PBEsol+U run on CdSn3O4 (cadmium tin oxide), 2D sheet, on the lattice of MgSn3O4 (remark: doubtful) finished: electron affinity = 4.02 eV
MACE-MPA-0 (machine-learned potential) run on monoclinic Ga3AlAs4 (gallium aluminum arsenide) in Cm, +1% biaxial strain in the (001) plane (remark: without LO-TO splitting) finished: highest zone-center phonon = 326 cm-1
PBE+D3(BJ) run on hexagonal magnesium germanium nitride (MgGeN2) in P-6m2 finished: volume = 11.1 Å³/atom
DFT (r2SCAN) run on MgCoGeO4 in Imma finished: largest spin moment on one atom = 2.427 μB
DFT (r2SCAN) run on WSeTe, 2D sheet, -1.2% biaxial strain in its plane finished: ionization potential = 4.94 eV
SevenNet-0 (machine-learned potential) run on monoclinic BiInOF5 in C2/m finished: formation energy = -2.01 eV/atom
DFT (LDA) run on orthorhombic In2GaP3 (indium gallium phosphide) in Imm2 finished: formation energy = -0.27 eV/atom
vdW-DF-cx run on monoclinic zirconia, -3% biaxial strain in the (001) plane finished: electron effective mass = 1.91 m_e
DFT (LDA) run on WPb2 in P6222 finished: density of states at the Fermi level = 0.700 states/eV per atom
HSE06@PBE run on WMoO6 in P4mm finished: calculated smallest direct gap = 1.788 eV
hybrid DFT (HSE06) run on trigonal tin dioxide (SnO2) in P3221, on the lattice of TiO2 finished: calculated smallest direct gap = 3.515 eV [experiment: unstrained SnO2 (rutile, P42/mnm): band gap 3.54 eV (298 K, direct)]
DFT (LDA) run on WMoSTe3, sheet finished: calculated smallest direct gap = 1.286 eV
DFT (r2SCAN) run on orthorhombic La3TiAl2O9 (lanthanum titanium aluminum oxide) in Cmmm finished: lattice constant a = 5.408 Å, lattice constant b = 16.27 Å, lattice constant c = 3.864 Å, density = 6.472 g/cm³, mean distance to the nearest neighbour = 2.041 Å, shortest distance from Ti to its first shell of neighbours = 1.932 Å
DFT (PBE) run on ZnAl2 in P-3m1 finished: calculated band gap = 0.00 eV
AM05 run on rhombohedral GaInO3 (gallium indium oxide) in R32 finished: calculated band gap = 1.59 eV [experiment: GaInO3 (β-Ga2O3 type, C2/m): band gap 3.3 eV (approximate)]
PET-OMat-S (machine-learned potential) run on tetragonal intermetallic MnFeCo3Ni3 in P-4m2 (remark: without LO-TO splitting) finished: highest zone-center phonon = 281 cm-1
DFT (PBE) run on cubic perovskite NbSrO3 in Pm-3m, -1% uniaxial strain along [001] finished: density of states within about 0.2 eV of the Fermi level = 0.232 states/eV per atom
MACE-MPA-0 (machine-learned potential) run on TaNbMo2P4 in Amm2 finished: shear modulus (Hill average) = 128.5 GPa, Young's modulus (Hill average) = 322.6 GPa, Poisson's ratio (Hill average) = 0.255, longitudinal speed of sound in a polycrystal = 6.881 km/s, transverse speed of sound in a polycrystal = 3.944 km/s, elastic Debye temperature = 531.1 K
SevenNet-l3i5 (machine-learned potential) run on orthorhombic RuIr2NbO8 (ruthenium iridium niobium oxide) in Imm2 finished: lowest optical phonon at the zone centre (negative if imaginary) = 85.03 cm⁻¹
DFT (LDA) run on cubic HfPtSi (hafnium platinum silicide) in F-43m finished: bulk modulus = 183 GPa
MS2 run on wurtzite lithium bromide finished: calculated smallest direct gap = 5.746 eV [experiment: LiBr (Fm-3m): band gap 7.6 eV]
DFT (PBE) run on rhombohedral Ga2AlInO6 (gallium aluminum indium oxide) in R3, -2% biaxial strain in the (0001) plane finished: lattice constant a = 5.040 Å, lattice constant c = 13.85 Å, density = 6.167 g/cm³, mean distance to the nearest neighbour = 1.933 Å, shortest distance from Ga to its first shell of neighbours = 1.930 Å, longest distance from Ga to its first shell of neighbours = 2.100 Å
PET-OMat-S (machine-learned potential) run on Ta3Ag in Pm-3n finished: volume = 18.0 Å³/atom
PET-MAD-S 1.6 (machine-learned potential) run on tetragonal BaCaTi2O6 (barium calcium titanium oxide) in I-42m, +1.2% biaxial strain in the (100) plane finished: volume = 12.2 Å³/atom
DFT (PBE) run on cubic intermetallic Co2RuAl in Fm-3m, on the lattice of Co2FeAl finished: density of states within about 0.2 eV of the Fermi level = 0.730 states/eV per atom, mean Fermi velocity = 3.081 10⁵ m/s, spin polarisation near the Fermi level = -19.22 %, largest spin moment on one atom = 1.452 μB
WC run on GaAlN2 in P4/mmm, -0.8% biaxial strain in the (001) plane finished: energy relative to the unstrained cell = 1.673 meV/atom
hybrid DFT (HSE06) run on GeSc2Se2Te2, 2D sheet (remark: doubtful) finished: work function = 4.89 eV
hybrid DFT (HSE06) run on ZrTe2 in Pa-3 finished: calculated band gap = 0.00 eV
PET-OMAD-S (machine-learned potential) run on beta-silicon nitride, +6.75% shear strain between [0001] and [11-20] finished: energy relative to the unstrained cell = 13.62 meV/atom, shear stress = 6.340 GPa
HSE06@PBE run on monoclinic silver tellurite (Ag2TeO3) in C2/m finished: calculated band gap = 2.39 eV
DFT (PBE) run on Sc4YAl2N7 in R3m, at 8 GPa finished: change in volume = -3.648 %
PET-MAD-S 1.6 (machine-learned potential) run on cubic Nb4Ge3C in P-43m finished: formation energy = 0.49 eV/atom